DFT results

* Th2N2BrCl in P21/m: r²SCAN+rVV10 cell volume per atom 20.1 Å³/atom
* TiSe₂O₆ in P2₁/c, monoclinic, -0.8% biaxial strain in the (001) plane: MACE-MPA-0 (machine-learned potential) cell volume per atom 15.0 Å³/atom [measured: unstrained TiSe2O6 (P21/c): volume 13.75 Å³/atom (diffraction)]
* Sn₃Si₄C₅Ge₂ in Cm, monoclinic: PET-OMat-S (machine-learned potential) cell volume per atom 15.7 Å³/atom
* AlNbO4 in Imm2, +3% biaxial strain in the (001) plane: PBEsol cell volume per atom 16.9 Å³/atom
* merenskyite (palladium ditelluride): SevenNet-0 (machine-learned potential) cell volume per atom 25.6 Å³/atom [measured: volume 23.90 Å³/atom (113 K, diffraction)]
* CoCuSn2 in Pmn21: PET-OMat-S (machine-learned potential) cell volume per atom 17.2 Å³/atom
* CoZnTe2 in P3m1, -0.75% biaxial strain in the (11-20) plane: MACE-MPA-0 (machine-learned potential) cell volume per atom 26.6 Å³/atom
* zirconium titanate (ZrTiO₄) in P4̄m2, tetragonal: MACE-MPA-0 (machine-learned potential) cell volume per atom 11.1 Å³/atom
* SnZnO₂ in P4mm, tetragonal, at 4 GPa: PBE+D3 cell volume per atom 14.3 Å³/atom
* TlSe-type thallium indium sulfide in I4/mcm, tetragonal: LDA cell volume per atom 23.7 Å³/atom [measured: TlInS2 (P63/mmc): volume 23.43 Å³/atom (diffraction)]
* BaPbHf2O6 in Amm2: PBE (remark: doubtful) cell volume per atom 14.9 Å³/atom
* 4H-carborundum, -1% biaxial strain in the (10-10) plane: Vashishta (force field) cell volume per atom 10.2 Å³/atom [measured: unstrained SiC (24-layer polytype, R3m): volume 10.37 Å³/atom (diffraction)]